Simulation summary

InAlN$_2$ (P3m1)
functional: LDA+SOC
calculated widest gap near the Fermi level: 0.979 eV
calculated gap between filled and empty levels: 0.979 eV
measured: Al0.5In0.5N (alloy, wurtzite, P63mc): optical gap = 2.56 eV (film, sputtered on sapphire, degenerate n-type 10^20-10^21 cm-3, Burstein-Moss shifted)

Al$_3$P$_2$As (P3m1)
functional: HSEsol
calculated widest gap near the Fermi level: 1.976 eV
calculated gap between filled and empty levels: 1.976 eV

magnesium tantalate (Pmn2$_1$), neutral Ta monovacancy (V$_{Ta}$), 36-atom cell
functional: HSEsol
calculated widest gap near the Fermi level: 2.248 eV
calculated gap between filled and empty levels: 1.746 eV
net spin moment of the cell: 5 μB
largest spin moment on one atom: 0.950 μB
measured: undoped MgTa2O6 (P42/mnm): band gap = 4.28 eV (absorption edge in optical transmission)

TaNb2VO10 (P-4)
functional: TPSS
calculated widest gap near the Fermi level: 2.247 eV
calculated gap between filled and empty levels: 2.247 eV

In5PAs4 (Cm)
functional: r2SCAN
calculated widest gap near the Fermi level: 0.219 eV
calculated gap between filled and empty levels: 0.219 eV

SnSi$_3$ (R3m)
functional: HSE06
calculated widest gap near the Fermi level: 0.732 eV
calculated gap between filled and empty levels: 0.732 eV

Mg$_5$ZnO$_6$ (Cm), neutral O monovacancy (V$_{O}$) (site 5 of 6), 36-atom cell
functional: r2SCAN
calculated widest gap near the Fermi level: 1.918 eV
calculated gap between filled and empty levels: 1.918 eV

ceria (CeO2) (Fm-3m), La substituting for Ce, 25% La
functional: PBEsol
remark: doubtful
calculated widest gap near the Fermi level: 1.778 eV
measured: undoped CeO2 (Fm-3m): band gap = 3.2 eV (approximate value)

HfZrS$_4$ (C2/m)
functional: HSE06
calculated widest gap near the Fermi level: 1.714 eV
calculated gap between filled and empty levels: 1.714 eV

half-Heusler ScNiSb (F-43m)
functional: AM05
calculated widest gap near the Fermi level: 0.266 eV
calculated gap between filled and empty levels: 0.266 eV
measured: band gap = 0.38 eV (Arrhenius fit of resistivity)

K4ZnP2 (R-3m)
functional: RPBE
calculated widest gap near the Fermi level: 1.065 eV
calculated gap between filled and empty levels: 1.065 eV

α-gallium(III) oxide, neutral O monovacancy (V$_{O}$), 40-atom cell
functional: HSE06@PBE
calculated widest gap near the Fermi level: 3.384 eV
calculated gap between filled and empty levels: 3.384 eV
measured: undoped Ga2O3 (α, corundum, R-3c): band gap = 5.1 eV

baddeleyite (zirconium dioxide), Cl on the O site (Cl$_{O}$) (4-fold site), 1 in 16
functional: HSE06@PBE
calculated widest gap near the Fermi level: 4.547 eV
calculated gap between filled and empty levels: 0.801 eV
net spin moment of the cell: 0.998 μB
largest spin moment on one atom: 0.195 μB
measured: undoped ZrO2 (P21/c): band gap = 5.5 eV

SnSi$_7$C$_8$ (Cm), Sb on the Si site (Sb$_{Si}$) (site 5 of 7), 1 in 14
functional: PBEsol
calculated widest gap near the Fermi level: 1.456 eV
calculated gap between filled and empty levels: 0.000 eV

Al$_2$GaN$_3$ (P3m1), Cd on the Al site (Cd$_{Al}$) (site 1 of 4), 1 in 16
functional: PBEsol
calculated widest gap near the Fermi level: 2.482 eV
calculated gap between filled and empty levels: 0.000 eV
measured: Al2GaN3 (alloy, P63mc): band gap = 4.87 eV (film, optical transmittance and reflectance)

Cd$_3$ZnS$_4$ (P3m1), neutral Cd on the Zn site (Cd$_{Zn}$), 32-atom cell
functional: revPBE
calculated widest gap near the Fermi level: 1.421 eV
calculated gap between filled and empty levels: 1.421 eV

platinum diselenide, In on the Pt site (In$_{Pt}$) in a sheet, 14.3% In
functional: PBEsol
calculated widest gap near the Fermi level: 1.394 eV
calculated gap between filled and empty levels: 0.000 eV

matlockite-type BaFCl (P4/nmm), S on the Cl site (S$_{Cl}$), 1 in 8
functional: LDA
calculated widest gap near the Fermi level: 4.485 eV
calculated gap between filled and empty levels: 0.031 eV

In$_2$GaAl$_2$Sb$_5$ (Imm2)
functional: mBJ
calculated widest gap near the Fermi level: 0.916 eV
calculated gap between filled and empty levels: 0.916 eV

YNiSb (F$\bar{4}$3m)
functional: LDA
calculated widest gap near the Fermi level: 0.282 eV
calculated gap between filled and empty levels: 0.282 eV

WMoSe$_4$ (P$\bar{6}$m2)
functional: SCAN
calculated widest gap near the Fermi level: 0.927 eV
calculated gap between filled and empty levels: 0.927 eV
measured: Mo0.5W0.5Se2 (monolayer, P63/mmc): optical gap = 1.57 eV (monolayer, 300 K, photoluminescence)

GeSi3O8 (Cmmm)
functional: PBE
calculated widest gap near the Fermi level: 3.922 eV
calculated gap between filled and empty levels: 3.922 eV

MnRh$_2$O$_4$ (I4$_1$/amd), Fe on the Mn site (Fe$_{Mn}$), 1 in 4
functional: r2SCAN
remark: doubtful
calculated widest gap near the Fermi level: 0.715 eV
calculated gap between filled and empty levels: 0.079 eV

Ga$_2$AlP$_3$ (P3m1), S on the P site (S$_{P}$) (site 3 of 6), 16.7% S
functional: r2SCAN
remark: doubtful
calculated widest gap near the Fermi level: 0.911 eV

BaCaGa$_4$O$_8$ (Imm2)
functional: PBE0@PBE
calculated widest gap near the Fermi level: 5.666 eV
calculated gap between filled and empty levels: 5.666 eV

In7PAs6 (R3), neutral In vacancy (site 1 of 3), 28-atom cell
functional: r2SCAN
calculated widest gap near the Fermi level: 0.392 eV
calculated gap between filled and empty levels: 0.000 eV

Ge$_2$SSe, two-dimensional (2D) nanosheet
functional: r2SCAN
calculated widest gap near the Fermi level: 1.235 eV
calculated gap between filled and empty levels: 1.235 eV

α-cristobalite silicon dioxide, neutral Si monovacancy (V$_{Si}$), 24-atom cell
functional: PBEsol
calculated widest gap near the Fermi level: 3.820 eV
calculated gap between filled and empty levels: 0.913 eV
measured: undoped SiO2 (phase not stated): band gap = 8.8 eV (approximate value)

tungstenite (tungsten disulphide) (P6$_3$/mmc), neutral Cu interstitial (Cu$_{i}$), 24-atom cell
functional: LDA
calculated widest gap near the Fermi level: 0.627 eV
calculated gap between filled and empty levels: 0.000 eV
measured: undoped WS2 (2H, P63/mmc): band gap = 1.35 eV (bulk)

ZrPtSn (F-43m), Pb substituting for Sn, 1 in 16
functional: LDA
calculated widest gap near the Fermi level: 0.981 eV
calculated gap between filled and empty levels: 0.981 eV

Zr$_3$Ge$_3$N$_8$ (R$\bar{3}$m), Nb on the Zr site (Nb$_{Zr}$) (4-fold site), 8.33% Nb
functional: r2SCAN
calculated widest gap near the Fermi level: 1.552 eV
calculated gap between filled and empty levels: 0.000 eV

galena (lead(II) sulfide), Al on the Pb site (Al$_{Pb}$), 1 in 16
functional: optB88-vdW
remark: doubtful: the moment doesn't fit the electron count, so bands are partly filled on this k-mesh
calculated widest gap near the Fermi level: 0.410 eV
calculated gap between filled and empty levels: 0.000 eV
measured: undoped PbS (NaCl type, Fm-3m): band gap = 0.42 eV (300 K, direct)